{"formula": "θ-CuGa2", "sg": "#123", "measured": "a = 2.83, c = 5.839 Å (θ, tetragonal)", "xc": "PBE", "lattice constant a [Å]": 2.857, "lattice constant c [Å]": 5.870, "density [g/cm³]": 7.034, "mean distance to the nearest neighbour [Å]": 2.564}
{"formula": "KNaNb2O6", "sg": "#160", "measured": "K0.5Na0.5NbO3 (alloy, Amm2): density 4.46 g/cm³ (hot-pressed, dense ceramic)", "xc": "PBE", "lattice constant a [Å]": 5.673, "lattice constant c [Å]": 14.02, "density [g/cm³]": 4.385, "mean distance to the nearest neighbour [Å]": 2.034, "shortest distance from Na to its first shell of neighbours [Å]": 2.551, "longest distance from Na to its first shell of neighbours [Å]": 2.551}
{"formula": "Sc3Fe2Si3", "sg": "Cmcm", "xc": "PBE", "lattice constant a [Å]": 3.948, "lattice constant b [Å]": 9.921, "lattice constant c [Å]": 12.89}
{"formula": "Ti5Mo2C3N4", "sg": "#8", "case": "(001) biaxial strain, ε = +1.5%", "xc": "PBEsol", "lattice constant a [Å]": 13.30, "lattice constant b [Å]": 3.048, "lattice constant c [Å]": 7.340, "density [g/cm³]": 6.308, "mean distance to the nearest neighbour [Å]": 2.101, "shortest distance from Ti to its first shell of neighbours [Å]": 2.081}
{"formula": "EuGe2-type CaSi2", "measured": "a = 3.85, c = 5.2 Å (diffraction); CaSi2 (R-3m): density 2.5 g/cm³ (298 K)", "xc": "PBE", "lattice constant a [Å]": 3.893, "lattice constant c [Å]": 4.937, "density [g/cm³]": 2.467, "mean distance to the nearest neighbour [Å]": 2.614}
{"formula": "thortveitite-type Er2Si2O7", "measured": "a = 6.853, b = 8.945, c = 4.722 Å (C-type thortveitite, monoclinic, 4 K, neutron powder diffraction, on the paper's own axes), density 5.81 g/cm³ (type C (monoclinic), powder, X-ray density)", "xc": "PBEsol", "lattice constant a [Å]": 6.834, "lattice constant b [Å]": 8.888, "lattice constant c [Å]": 4.737, "density [g/cm³]": 5.924, "mean distance to the nearest neighbour [Å]": 1.743, "β of the conventional cell [°]": 101.6}
{"formula": "zinc-blende AlN", "measured": "a = 4.38 Å (zincblende, metastable polytype); AlN (hexagonal, P63mc): density 3.26 g/cm³ (theoretical)", "xc": "PBE", "lattice constant a [Å]": 4.401, "density [g/cm³]": 3.194, "mean distance to the nearest neighbour [Å]": 1.906, "shortest distance from Al to another atom [Å]": 1.906}
{"formula": "GaAl3Sb4", "sg": "#38", "xc": "PBEsol", "lattice constant a [Å]": 4.358, "lattice constant b [Å]": 8.708, "lattice constant c [Å]": 12.29, "density [g/cm³]": 4.539, "mean distance to the nearest neighbour [Å]": 2.661}
{"formula": "cubic double perovskite MgSr2TeO6", "xc": "r²SCAN", "lattice constant a [Å]": 7.922, "density [g/cm³]": 5.653, "mean distance to the nearest neighbour [Å]": 2.104}
{"formula": "InAg7O4", "sg": "#12", "case": "(001) biaxial strain, ε = +2.25%", "xc": "PBEsol", "lattice constant a [Å]": 7.436, "lattice constant b [Å]": 6.395, "lattice constant c [Å]": 9.200, "density [g/cm³]": 7.290, "mean distance to the nearest neighbour [Å]": 2.081, "shortest distance from O to its first shell of neighbours [Å]": 2.057}
{"formula": "Rb2LiCo3F12", "sg": "C2/m", "xc": "PBE+U", "lattice constant a [Å]": 12.26, "lattice constant b [Å]": 7.380, "lattice constant c [Å]": 7.160, "β of the conventional cell [°]": 123.0}
{"formula": "Zn2InAl3O8", "sg": "#166", "xc": "r²SCAN", "lattice constant a [Å]": 5.787, "lattice constant c [Å]": 14.83, "density [g/cm³]": 5.263, "mean distance to the nearest neighbour [Å]": 1.943, "shortest distance from Zn to its first shell of neighbours [Å]": 1.971, "longest distance from Zn to its first shell of neighbours [Å]": 2.049}
{"formula": "HfVS4", "sg": "#164", "case": "(0001) biaxial strain, ε = +2%", "xc": "PBE+D3(BJ)", "lattice constant a [Å]": 3.502, "lattice constant c [Å]": 22.03, "density [g/cm³]": 5.079, "mean distance to the nearest neighbour [Å]": 2.463, "shortest distance from S to its first shell of neighbours [Å]": 2.408, "longest distance from S to its first shell of neighbours [Å]": 2.516}
{"formula": "ε-TiH2", "sg": "#139", "case": "(001) biaxial strain, ε = +1.6%", "measured": "unstrained TiH2 (tetragonal, I4/mmm): density 3.9 g/cm³; unstrained TiH2 (ε, face-centred tetragonal, I4/mmm): a = 4.44 Å (face-centred tetragonal cell, cathodically formed hydride layer)", "xc": "r²SCAN", "lattice constant a [Å]": 3.250, "lattice constant c [Å]": 4.102, "density [g/cm³]": 3.823, "mean distance to the nearest neighbour [Å]": 1.922, "shortest distance from Ti to its first shell of neighbours [Å]": 1.922, "longest distance from Ti to its first shell of neighbours [Å]": 1.922}
{"formula": "Y2SrTiO6", "sg": "#155", "case": "P = 2 GPa", "xc": "PBEsol", "lattice constant a [Å]": 5.791, "lattice constant c [Å]": 14.72, "density [g/cm³]": 4.768, "mean distance to the nearest neighbour [Å]": 2.018, "shortest distance from Y to its first shell of neighbours [Å]": 2.125, "longest distance from Y to its first shell of neighbours [Å]": 2.367}
{"formula": "Li6Mn5O10", "sg": "P1", "xc": "PBE+U", "lattice constant a [Å]": 5.169, "lattice constant b [Å]": 5.709, "lattice constant c [Å]": 7.898}
{"formula": "AuSbCl2I2", "sg": "#156", "case": "P = 3 GPa", "xc": "PBE+D3(BJ)", "lattice constant a [Å]": 4.253, "lattice constant c [Å]": 10.29, "density [g/cm³]": 6.630, "mean distance to the nearest neighbour [Å]": 2.831, "mean distance from the Au site to its 6 nearest neighbours [Å]": 2.826}
{"formula": "ZrSnSe4", "case": "two-dimensional (2D) nanosheet, +1.2% in-plane uniaxial strain perpendicular to the shortest lattice vector", "xc": "PBE", "lattice constant a [Å]": 3.776, "lattice constant b [Å]": 6.857, "mean distance to the nearest neighbour [Å]": 2.714, "height between the outermost atoms [Å]": 3.192, "shortest distance from Sn to its first shell of neighbours [Å]": 2.725, "longest distance from Sn to its first shell of neighbours [Å]": 2.831}
{"formula": "Pb2ZrSnO6", "sg": "#160", "case": "P = 5 GPa", "xc": "LDA", "lattice constant a [Å]": 5.723, "lattice constant c [Å]": 14.16, "density [g/cm³]": 8.935, "mean distance to the nearest neighbour [Å]": 2.092, "shortest distance from Pb to its first shell of neighbours [Å]": 2.439, "longest distance from Pb to its first shell of neighbours [Å]": 2.474}
{"formula": "GeSiO4", "sg": "Cmmm", "case": "-2.4% uniaxial strain along [100]", "xc": "PBE", "lattice constant a [Å]": 5.979, "lattice constant b [Å]": 6.184, "lattice constant c [Å]": 2.826, "density [g/cm³]": 5.234, "mean distance to the nearest neighbour [Å]": 1.804, "shortest distance from O to its first shell of neighbours [Å]": 1.772}
{"formula": "SnGeSeTe", "sg": "#25", "case": "(001) biaxial strain, ε = -0.75%", "xc": "PBEsol", "lattice constant a [Å]": 4.122, "lattice constant b [Å]": 5.866, "lattice constant c [Å]": 4.481, "density [g/cm³]": 6.098, "mean distance to the nearest neighbour [Å]": 2.805, "shortest distance from Te to its first shell of neighbours [Å]": 2.963}
{"formula": "Ge3Si7", "sg": "#160", "case": "(0001) biaxial strain, ε = +2%", "xc": "PBEsol", "lattice constant a [Å]": 3.967, "lattice constant c [Å]": 47.22, "density [g/cm³]": 3.209, "mean distance to the nearest neighbour [Å]": 2.379, "shortest distance from Ge to its first shell of neighbours [Å]": 2.401, "longest distance from Ge to its first shell of neighbours [Å]": 2.454}
{"formula": "Nb2CN", "sg": "Pmmm", "xc": "PBE", "lattice constant a [Å]": 3.139, "lattice constant b [Å]": 6.311, "lattice constant c [Å]": 8.925, "density [g/cm³]": 7.957, "mean distance to the nearest neighbour [Å]": 2.206, "shortest distance from C to its first shell of neighbours [Å]": 2.181}
{"formula": "alpha′-CoFe", "measured": "a = 2.856 Å, density 8.23 g/cm³ (wairauite, calculated from X-ray cell)", "xc": "PBEsol", "lattice constant a [Å]": 2.799, "density [g/cm³]": 8.691, "mean distance to the nearest neighbour [Å]": 2.424}